DFT results

| formula | space group | case | theory | remark | result | measured |
|---|---|---|---|---|---|---|
| tetragonal CaMnAsBi | I4/mmm | - | PET-OMat-S (machine-learned potential) | - | elastic constant C44 17.31 GPa; Poisson's ratio (Hill average) 0.276; longitudinal speed of sound in a polycrystal 3.414 km/s; transverse speed of sound in a polycrystal 1.899 km/s; elastic Debye temperature 216.5 K | - |
| rhombohedral InSbSe2Te | R3m | - | PET-OMat-S+D3(BJ) (machine-learned potential) | - | elastic constant C44 9.84 GPa; Poisson's ratio (Hill average) 0.344 | - |
| trigonal YbZn2Sb2 | P-3m1 | - | PET-OMat-S (machine-learned potential) | doubtful: it relaxed to a cell whose proportions differ from the given one's by over 8% | elastic constant C44 32.71 GPa; Poisson's ratio (Hill average) 0.378; longitudinal speed of sound in a polycrystal 3.238 km/s; transverse speed of sound in a polycrystal 1.434 km/s; elastic Debye temperature 165.3 K | Debye temperature 204 K (trigonal CaAl2Si2 type, calorimetric, specific heat) |
| trigonal Al2AsBi | P3m1 | - | PBEsol | doubtful | elastic constant C44 22.04 GPa; Poisson's ratio (Hill average) 0.301; longitudinal speed of sound in a polycrystal 4.118 km/s; transverse speed of sound in a polycrystal 2.197 km/s; elastic Debye temperature 243.1 K | - |
| tetragonal ScAlN2 | P4/mmm | - | MACE-MPA-0 (machine-learned potential) | - | elastic constant C44 177.9 GPa | - |
| tetragonal Ga2AlSb3 | I-4m2 | - | PET-OMAD-S+D3(BJ) (machine-learned potential) | - | elastic constant C44 36.57 GPa; Poisson's ratio (Hill average) 0.284; Vickers hardness (empirical estimate) 4.114 GPa; longitudinal speed of sound in a polycrystal 4.129 km/s; transverse speed of sound in a polycrystal 2.266 km/s; elastic Debye temperature 248.5 K | - |
| cubic Al2PAs | P213 | - | PBE | - | elastic constant C44 47.35 GPa; Poisson's ratio (Hill average) 0.235; Vickers hardness (empirical estimate) 6.963 GPa; longitudinal speed of sound in a polycrystal 6.382 km/s; transverse speed of sound in a polycrystal 3.756 km/s; elastic Debye temperature 454.3 K | - |
| tetragonal TaWC2 | P4/mmm | - | PET-OMat-S (machine-learned potential) | - | elastic constant C44 125.3 GPa | - |
| Zn2Al2O5 | P63/mmc | - | SevenNet-l3i5 (machine-learned potential) | - | elastic constant C44 53.68 GPa | - |
| hexagonal HfMoN2 | P-6m2 | - | PET-OMat-S (machine-learned potential) | - | elastic constant C44 172.9 GPa; Poisson's ratio (Hill average) 0.246; longitudinal speed of sound in a polycrystal 6.871 km/s; transverse speed of sound in a polycrystal 3.985 km/s; elastic Debye temperature 593.2 K | - |
| tetragonal Mn6PtNiN2 | P4/mmm | - | PET-OMat-S (machine-learned potential) | - | elastic constant C44 51.75 GPa | - |
| ilmenite MgSnO3 | - | - | PET-OMat-S (machine-learned potential) | - | elastic constant C44 65.06 GPa; Poisson's ratio (Hill average) 0.276; longitudinal speed of sound in a polycrystal 6.613 km/s; transverse speed of sound in a polycrystal 3.677 km/s; elastic Debye temperature 536.5 K | - |
| rhombohedral Co3NiAl4 | R3 | - | PET-OMat-S (machine-learned potential) | - | elastic constant C44 75.17 GPa | - |
| Zn3SeTe2 | I-4m2 | - | SevenNet-0 (machine-learned potential) | - | elastic constant C44 22.72 GPa; Poisson's ratio (Hill average) 0.339; longitudinal speed of sound in a polycrystal 3.589 km/s; transverse speed of sound in a polycrystal 1.773 km/s; elastic Debye temperature 196.2 K | - |
| tetragonal NbAs | I41md | on the lattice of NbP | PBEsol | - | elastic constant C44 86.94 GPa; Poisson's ratio (Hill average) 0.321; longitudinal speed of sound in a polycrystal 6.794 km/s; transverse speed of sound in a polycrystal 3.490 km/s; elastic Debye temperature 466.3 K | unstrained NbAs (Weyl semimetal phase, I41md): Debye temperature 450 K (single crystal, calorimetric, thermal relaxation calorimetry) |
| cubic Na | Im-3m | - | PBE | - | elastic constant C44 6.22 GPa; Poisson's ratio (Hill average) 0.342 | C44 4.34 GPa (bcc, single crystal, 299 K, adiabatic), Poisson's ratio 0.342 (bcc) |
| rhombohedral Cd7ZnS4Te4 | R3m | - | PET-OMat-S (machine-learned potential) | - | elastic constant C44 12.44 GPa | - |
| tetragonal Li2Cu2SnS4 | I-42m | - | PET-OMat-S (machine-learned potential) | - | elastic constant C44 19.92 GPa | - |
| Au | Fm-3m | - | PBE | - | elastic constant C44 28.28 GPa | C44 45.4 GPa (single crystal, 0 K) |
| tetragonal HfTi6N7 | I4/mmm | - | GFN1-xTB (tight binding) | - | elastic constant C44 102.0 GPa; Poisson's ratio (Hill average) 0.291; longitudinal speed of sound in a polycrystal 7.211 km/s; transverse speed of sound in a polycrystal 3.914 km/s; elastic Debye temperature 618.4 K | - |
| wurtzite SiC | - | started as wurtzite | EDIP (force field) | - | elastic constant C44 142.2 GPa; energy relative to the P63mc structure 0.00 meV/atom | - |
| trigonal In3AlBi4 | P3m1 | - | MACE-MPA-0+D3(BJ) (machine-learned potential) | - | elastic constant C44 8.66 GPa; Poisson's ratio (Hill average) 0.389; longitudinal speed of sound in a polycrystal 2.734 km/s; transverse speed of sound in a polycrystal 1.166 km/s; elastic Debye temperature 118.5 K | - |
| rhombohedral Zn2HfGeO6 | R3 | - | MACE-MPA-0 (machine-learned potential) | - | elastic constant C44 84.43 GPa; Poisson's ratio (Hill average) 0.279; longitudinal speed of sound in a polycrystal 6.191 km/s; transverse speed of sound in a polycrystal 3.430 km/s; elastic Debye temperature 513.0 K | - |
| trigonal Ti2Nb3WN6 | P3m1 | - | SevenNet-l3i5 (machine-learned potential) | - | elastic constant C44 25.72 GPa | - |
| Pd | - | - | PBEsol | - | elastic constant C44 77.16 GPa | C44 71.2 GPa (single crystal) |
| CdMnTe2 | R3m | - | SevenNet-l3i5 (machine-learned potential) | not the ground state | elastic constant C44 10.45 GPa; Poisson's ratio (Hill average) 0.366; longitudinal speed of sound in a polycrystal 3.207 km/s; transverse speed of sound in a polycrystal 1.474 km/s; elastic Debye temperature 152.4 K | - |
| tetragonal BaAl2ZrO6 | P4/mmm | - | PET-OMat-S (machine-learned potential) | - | elastic constant C44 131.6 GPa; Poisson's ratio (Hill average) 0.242; longitudinal speed of sound in a polycrystal 7.602 km/s; transverse speed of sound in a polycrystal 4.433 km/s; elastic Debye temperature 662.6 K | - |
| Ba3Fe2O6 | I4/mmm | - | rigid-ion Morse (force field) | - | elastic constant C44 34.18 GPa; Poisson's ratio (Hill average) 0.327; longitudinal speed of sound in a polycrystal 4.934 km/s; transverse speed of sound in a polycrystal 2.504 km/s; elastic Debye temperature 334.4 K | - |
| Li4AgBr5 | R-3m | - | PET-MAD-S 1.6 (machine-learned potential) | - | elastic constant C44 17.28 GPa; Poisson's ratio (Hill average) 0.262; longitudinal speed of sound in a polycrystal 3.600 km/s; transverse speed of sound in a polycrystal 2.045 km/s; elastic Debye temperature 244.2 K | - |
| trigonal TiSn2S4Se2 | P-3m1 | - | PET-MAD-S 1.6+D3(BJ) (machine-learned potential) | - | elastic constant C44 10.28 GPa; Poisson's ratio (Hill average) 0.249 | - |
| orthorhombic Sr2ZrTiO6 | Amm2 | - | rigid-ion Morse (force field) | doubtful | elastic constant C44 90.32 GPa; Poisson's ratio (Hill average) 0.257; longitudinal speed of sound in a polycrystal 7.784 km/s; transverse speed of sound in a polycrystal 4.453 km/s; elastic Debye temperature 621.5 K | - |
| rhombohedral In3GaH12 | R-3m | - | SevenNet-0 (machine-learned potential) | - | elastic constant C44 13.04 GPa; Poisson's ratio (Hill average) 0.211; longitudinal speed of sound in a polycrystal 3.746 km/s; transverse speed of sound in a polycrystal 2.266 km/s; elastic Debye temperature 300.9 K | - |